lautite (AsCuS), (100) slab, 5.6 Å thick by r2SCAN meta-GGA -> electron affinity 4.13 eV
Mg2SiO4 (space group Fd-3m), neutral Mg vacancy, 56-atom cell by DFT (PBE) -> net spin moment of the cell 2 μB, largest spin moment on one atom 0.189 μB
CdHgTe2 (cadmium mercury telluride) (space group No. 115) by r2SCAN meta-GGA -> shear modulus (Hill average) 13.85 GPa, Young's modulus (Hill average) 37.26 GPa, energy of mixing from HgTe and CdTe in the F-43m structure 5.045 meV/atom, Poisson's ratio (Hill average) 0.345, longitudinal speed of sound in a polycrystal 2.966 km/s, transverse speed of sound in a polycrystal 1.441 km/s
BiSbSe2Te (space group No. 160) by MACE-MPA-0+D3(BJ) (machine-learned potential) -> bulk modulus 37 GPa; vs experiment: BiSbSe2Te (alloy, R-3m): bulk modulus 46.5 GPa (high-pressure X-ray diffraction)
MoSi2C3 (space group P3m1), neutral C vacancy (site 5 of 6), 48-atom cell by DFT (PBEsol) -> density of states within about 0.4 eV of the Fermi level 0.261 states/eV per atom
BrClN2Zr2 (space group No. 160), 2D sheet, 1 ML by HSE06 hybrid DFT (remark: doubtful) -> electron affinity 4.47 eV
SnGeO4 (space group Cmmm), (010) surface, 10.0 Å film by DFT (PBE) -> surface energy 1.00 J/m²
CuPt-ordered GaAlAs2 (space group R3m), (11-20) surface, 8.0 Å film by HSE06@PBE -> electron affinity 3.85 eV
intermetallic Fe5Co4Ni (space group No. 123) by PET-OMat-S (machine-learned potential) -> volume 11.5 Å³ per atom
Ga3AlN4 (gallium aluminum nitride) (space group No. 156), (11-20) slab, 6.4 Å thick by DFT (PBE) -> ionization energy 5.86 eV
AsIn4O10P (space group No. 1), neutral missing oxygen atom (site 6 of 10), 32-atom host supercell, chemical potentials taken from the elemental phases by DFT (PBE) -> formation energy 4.12 eV
AlAs3B3Sb (space group No. 160) by PET-OMAD-S+D3(BJ) (machine-learned potential) -> shear modulus (Hill average) 65.12 GPa, Young's modulus (Hill average) 161.6 GPa, highest zone-centre vibration of the computed cell 664.6 cm⁻¹, energy of mixing from AlB3Sb4 and AlB3As4 in the P-43m structure 32.18 meV/atom